First-principles data

compound	symmetry	system	theory	remark	result	measured
Sr3PO4N	Cc	-	r²SCAN	-	mean atomic volume 14.2 Å³/atom	-
KYO2	R-3m	-	r²SCAN	-	calculated energy gap 4.55 eV	-
VN/1.8 nm HfO2/0.7 nm SiO2 gate stack (cap plane: 2 Al, O-plane vacancies: 3, contact-plane vacancies: 4)	-	-	our DFT code (LDA)	-	Vth 0.710 V; log₁₀ Jg -6.64 A/cm²; effective work function φ_eff 4.91 eV; ideal work of adhesion 7.07 J m⁻²	-
AgS2Sc	Cm, #8	-	r²SCAN	-	E_f -1.39 eV/atom	-
Ir2W	Cm, #8	-	LDA	-	total magnetic moment per atom 0.00 μB/atom	-
GaPSZn	R3m, #160	-	r²SCAN+rVV10	-	mean atomic volume 19.8 Å³/atom	-
CdLu2S4	Pnma, #62	spin polarisation off	r²SCAN+rVV10	-	mean atomic volume 23.5 Å³/atom	CdLu2S4 (Fd-3m): volume = 23.41 Å³/atom (diffraction)
DyBi3O6	R-3	-	r²SCAN	-	modulus of elasticity in shear 33 GPa; Young's modulus E 83 GPa	-
LaMgSnSb	P4/nmm	-	r²SCAN	-	mean atomic volume 28.1 Å³/atom	-
lanthanum mononitride	I4mm, #107	-	r²SCAN	-	total magnetic moment per atom 0.00 μB/atom	-
Lu2MgNiCd	Amm2	-	r²SCAN	-	calculated density 8.34 g/cm3; energy relative to the most stable decomposition products 26 meV atom⁻¹; cohesive energy Ec 3.51 eV/atom; N(EF) 0.51 per eV per atom	-
beta-beryllium dihydroxide	-	-	r²SCAN+rVV10	-	EST (hole) 1.09 eV; energy of the self-trapped hole level above the valence band maximum 3.42 eV	-
TiCuH	P4/nmm	(001) surface	r²SCAN	-	surface energy 2.10 J m⁻²	-
SnTh3	Pm-3m, #221	-	GGA-PBE	-	mean atomic volume 30.2 Å³/atom	-
BaGeRu	Cmcm, #63	-	r²SCAN	-	calculated density 5.54 g/cm3; energy relative to the most stable decomposition products 16 meV atom⁻¹; cohesive energy Ec 4.57 eV/atom; N(EF) 0.38 per eV per atom	-
GeNiTi	Pnma, #62	-	r²SCAN	-	E_f -0.70 eV/atom	-
GdOCl	P-6m2	-	r²SCAN	-	largest site-resolved magnetic moment 6.81 μ_B; magnetization 0.00 T; energy change from FM to the most stable non-FM ordering -1 meV per magnetic atom	-
gahnite (zinc aluminate)	-	-	PBE0	-	calculated energy gap 6.72 eV	-
Y2Pd2O7	Fd-3m	-	r²SCAN	-	mean atomic volume 11.8 Å³/atom	-
AlO16Rh3V4	C2/m, #12	-	r²SCAN	-	mean atomic volume 11.7 Å³/atom	-
barium manganese trioxide	P4mm, #99	-	r²SCAN+U	-	calculated density 6.37 g/cm3; energy relative to the most stable decomposition products 134 meV atom⁻¹; N(EF) 0.05 per eV per atom	BaMnO3 (β, hexagonal, P63/mmc): density = 6.11 g/cm³ (X-ray density)
F–Si–Si–OH dimer with S inserted into the dimer bond	-	-	VASP (PBE, initial state)	-	ΔBE(Si 2p, right atom) 0.51 eV	-
HfO2: the (−111) surface of monoclinic HfO2 with 5 F and 1 H added, and 2 O removed, structure 80f30d	-	-	our DFT code (PBEsol)	-	E − E_start -0.98 eV	-
GaAs grown in a hydrogen ambient (10^−4 bar, 770 °C, anion share 0.37) with Mg at a doping level of 10^17.3 cm⁻³ and given a post-growth anneal at 600 °C	-	-	VASP (PBEsol)	in holes, at the solubility limit	log₁₀ of the upper limit on doping in cm⁻³ 19.45	-
C2NiTb	Amm2, #38	-	r²SCAN	-	mean atomic volume 12.2 Å³/atom	-
Ca2CuMg2P3	P-6m2, #187	-	r²SCAN+rVV10	-	E_f -0.91 eV/atom	-
olivine-type calcium thiosilicate	-	site: Ca2	an estimate of Eu²⁺'s light (r²SCAN+U ΔSCF and a learned potential's force constants, scaled to measurement)	-	Eu²⁺ 5d-4f PL energy (est.) 2.18 eV	-
CaLu2O4	Pnma, #62	point defect H(i)	r²SCAN+rVV10, against HSE06's band edges	-	depth of the hydrogen interstitial donor level below the conduction band edge 2.08 eV; acceptor energy level EA measured from the top of the valence band 3.24 eV; depth of the deepest CTL from the closest band edge 2.08 eV	-
V3GaB5	P-3m1	-	r²SCAN	-	calculated energy gap 0.00 eV	-
Dy6Ge7Ni16	Fm-3m, #225	-	r²SCAN	-	calculated density 9.68 g/cm3; energy relative to the most stable decomposition products 42 meV atom⁻¹; N(EF) 0.71 per eV per atom	-
CaBe2Ge2-type Ir2Si2Y	-	-	r²SCAN	-	E_f -1.15 eV/atom	-
magnesium zeolitic imidazolate framework with the CN group in the 2-position and hydrogen in the 4,5-positions	-	-	our DFT code (PBE-D3)	-	zero-frequency dielectric constant 2.72; calculated density 0.809 g/cm3; largest included sphere diameter 10.3 Å	-